Calculated properties

| Formula | Space group | Case | Functional | Result | expt. |
|---|---|---|---|---|---|
| NiZrHfSi2 | C2/m, no. 12 | - | r²SCAN | interband part of Im ε(ω) at a photon energy of 0.5 eV 49; interband part of Im ε(ω) at a photon energy of 0.75 eV 30; interband part of Im ε(ω) at a photon energy of 1 eV 26; interband part of Im ε(ω) at a photon energy of 1.25 eV 23; interband part of Im ε(ω) at a photon energy of 1.5 eV 20; interband part of Im ε(ω) at a photon energy of 2 eV 21 | - |
| Ba2TmCu3O6 | P4/mmm | - | r2SCAN+U | average Bader volume per Ba atom 23.6 Å^3; average Bader volume per Tm atom 11.7 Å^3; average Bader volume per Cu atom 13.6 Å^3; average Bader volume per O atom 12.4 Å^3 | - |
| C12H15ClFN | P21, no. 4 | - | r2SCAN+rVV10 | modulus of the chlorine nuclear quadrupole coupling e²Qq/h 4.79 MHz; highest NQR transition frequency for Cl 2.41 MHz; principal EFG component Vzz at the F site 27.4 ×10²¹ V/m²; (Vxx − Vyy)/Vzz at the F site 0.18 | - |
| C5H7NO5S | P21/c, no. 14 | - | r2SCAN+rVV10 | volume per atom 10 A^3/atom | volume 10.00 Å³/atom (293 K, diffraction) |
| KTeO2Br | P21/m, no. 11 | - | HSE06 | computed Eg (direct) 3.83 eV; computed E_gap with SO coupling 3.39 eV; computed minimum direct band gap with spin-orbit coupling 3.71 eV | - |
| MgNiSnO9P2 | Pnma, no. 62 | - | r2SCAN+U | density of states effective mass for electrons 0.48 m₀; NC (300 K) 8.3e+18 per cm³; energy offset of the next same-spin conduction band 0.31 eV; separation between the spin-up and spin-down conduction band minima 0.01 eV; hole mass 3.3 m₀; effective hole mass for density of states calculations 3.5 m₀ | - |
| Li2BaIrCl8 | P-1 | - | r2SCAN+rVV10 | heat of formation -1.7 eV/atom | - |
| beta-Tl2TeO3 | - | - | r2SCAN+rVV10 | mh* (⊥ ab plane) 1.8 m₀; effective hole mass parallel to b 2.8 m₀; a-axis hole mass mh,a 4.0 m₀ | - |
| Li2SH2Se | Pm, no. 6 | - | r²SCAN | avg. Bader charge (Li) 0.89 e; avg. Bader charge (H) -0.07 e; avg. Bader charge (Se) -0.79 e; avg. Bader charge (S) -0.85 e | - |
| Bi4ZnAg3Ba2 | P-4m2, no. 115 | - | r2SCAN+rVV10 | density of states at the Fermi energy including spin-orbit interaction 0.19 per eV per atom | - |
| Ga12Rh6La | R-3m, no. 166 | - | r²SCAN | absorption cross section per unit volume of a small sphere in water from 400 to 700 nm 14 μm²/μm³; absorption cross section per unit volume of a small sphere in water from 700 to 1350 nm 5.6 μm²/μm³ | - |
| TaVRu | I4mm | - | r²SCAN | λ at the reflectance dip 740 nm; reflectivity at the bottom of the spectral dip 55 % | - |
| IrCoZr2As2 | Pm, no. 6 | 193Ir Mössbauer spectrum | r²SCAN | average Mössbauer isomer shift (IS) referenced to iridium metal 0.33 mm/s | - |
| C10H10O6 | P-1, no. 2 | - | r2SCAN+rVV10 | computed band gap Eg 3.5 eV | - |
| Zn4Rh2Sr3 | C2/m, no. 12 | - | r²SCAN | energy width ΔE of the hyperbolic window 0.00 eV; ⟨ε2^inter⟩ (800–2500 nm) 24 | - |
| SnHgSr | P63mc, no. 186 | - | r²SCAN | volume per atom 29 A^3/atom | - |
| Ga3AuY | I4mm, no. 107 | - | r²SCAN | bulk modulus 98 GPa | - |
| Zn3Au2Pt | P4/mmm, no. 123 | - | r²SCAN | avg. Bader charge (Pt) -0.74 e; avg. Bader charge (Au) -0.56 e; avg. Bader charge (Zn) 0.62 e | - |
| C8H9ClO2 | Pnma, no. 62 | - | r2SCAN+rVV10 | heat of formation -0.2 eV/atom | - |
| NbF4 | I4/mmm, no. 139 | - | r2SCAN+rVV10 | energy above the convex hull 21 meV atom⁻¹; cohesive energy per atom 5.31 eV/atom; density ρ 4.29 g/cc | density 4.13 g/cm³ (tetragonal, X-ray density) |
| Y2Ni3 | Immm | - | r²SCAN | Y 4d partial density of states at the Fermi level per eV per Y atom 0.87; Ni 3d partial density of states at the Fermi level per eV per Ni atom 0.77 | - |
| Ti5TaIr6 | Immm | - | r²SCAN | volume per atom 15 A^3/atom | - |
| Ga6Y5 | Cmmm, no. 65 | - | r²SCAN | NN Ga–Ga separation 2.41 Å; distance between the nearest yttrium and gallium atoms 3.03 Å | - |
| IrRhTa2Ge2 | Pm, no. 6 | - | r²SCAN | volume per atom 18 A^3/atom | - |